We ran PBEsol on the (110) facet of zinc-blende SiGe (space group F$\bar{4}$3m, #216) (slab thickness 3.9 Å, H-passivated) and found that its excess energy per unit surface area vs. the bulk and free H$_2$ molecules is 0.245 J m⁻². When the (110) surface of half-Heusler LuNiSb (space group F-43m) (6.6 Å film) is calculated with optB88-vdW (remark: doubtful: it includes the strain energy of another functional's geometry), the specific surface energy is 1.43 J m⁻². Measurements on GeSe (Pnma) find a band gap of 1.26 eV (nanostructure, 4 layers, diffuse reflectance). We ran HSE06@PBE on a sheet of alpha-GeSe (space group Pnma) (4 layers) and found that its calculated E$_g$ is 1.26 eV. We ran GLLB-SC on HfTi$_3$O$_8$ (space group I$\bar{4}$2m, #121) (remark: doubtful) and found that its electron effective mass m* is 1.78 m0. We ran PBEsol on Sn$_\text{Mg}$ in Li$_2$Mg (space group Cmcm, #63) (substituted fraction x = 1/12) and found that its average DOS within approximately ±0.4 eV of the Fermi level is 0.446 states/eV per atom. When the (101) facet of ScMo$_2$Ga$_4$ (space group I4/mmm, #139) (8.2 Å thick film) is calculated with PBEsol, the work function φ is 4.67 eV. We ran PBE on Ga$_4$AlAs$_4$Sb (space group Imm2, #44) and found that its lattice constant a is 4.136 angstrom, its unit cell dimension b is 4.137 angstrom, its c-axis lattice parameter is 29.09 angstrom, its density is 4.853 g/cm3, its ⟨d$_{NN}$⟩ is 2.516 angstrom and its smallest interatomic separation is 2.495 angstrom. When the (11$\bar{2}$0) facet of ScInAlN$_3$ (space group P3m1, #156) (7.9 Å thick film) is calculated with PW91 (remark: doubtful: it includes the strain energy of another functional's geometry), the specific surface energy is 2.12 J m⁻². We ran PBEsol on the (11$\bar{2}$0) facet of GdY$_2$N$_3$ (space group P$\bar{3}$m1, #164) (5.2 Å thick film) and found that its work function φ is 2.70 eV. When the (001) facet of cubic Mo$_4$GaSe$_8$ (15.2 Å thick film) is calculated with PBEsol, the work function φ is 4.93 eV. We ran vdW-DF-cx on the (100) facet of MnP-type NiSi (space group Pnma, #62) (10.2 Å thick film) (remark: doubtful: it includes the strain energy of another functional's geometry) and found that its specific surface energy is 2.55 J m⁻². When the (100) facet of HfTiO$_4$ (space group C2, #5) (7.3 Å thick film) is calculated with PBEsol, the specific surface energy is 1.04 J m⁻². We ran vdW-DF on an atomically thin sheet of SnPtS$_4$ (space group C2/m, #12) (1-layer) and found that its direction-averaged hole mass m$_h$ (harmonic mean) is 0.552 m0. When a thin film exposing the (100) face of ZrTiSi$_2$ (thickness: approx. 10 Å, indexing: ordered cell, substitution: Hf for outermost Zr) is calculated with PBEsol, the ⟨d$_{NN}$⟩ is 2.551 angstrom, the vertical distance between the top and bottom atoms is 8.636 angstrom and the distance from a substituted site to the nearest host atom in the film is 2.588 angstrom. When the (11$\bar{2}$0) facet of CuGaTe$_2$ (space group R$\bar{3}$m, #166) (8.1 Å thick film) is calculated with PBEsol, the average DOS within approximately ±0.2 eV of the Fermi level is 0.419 states/eV per atom. We ran r2SCAN on Cd$_3$Zn$_2$Te$_5$ (space group Imm2, #44) and found that its volume per atom is 32.4 Å³/atom.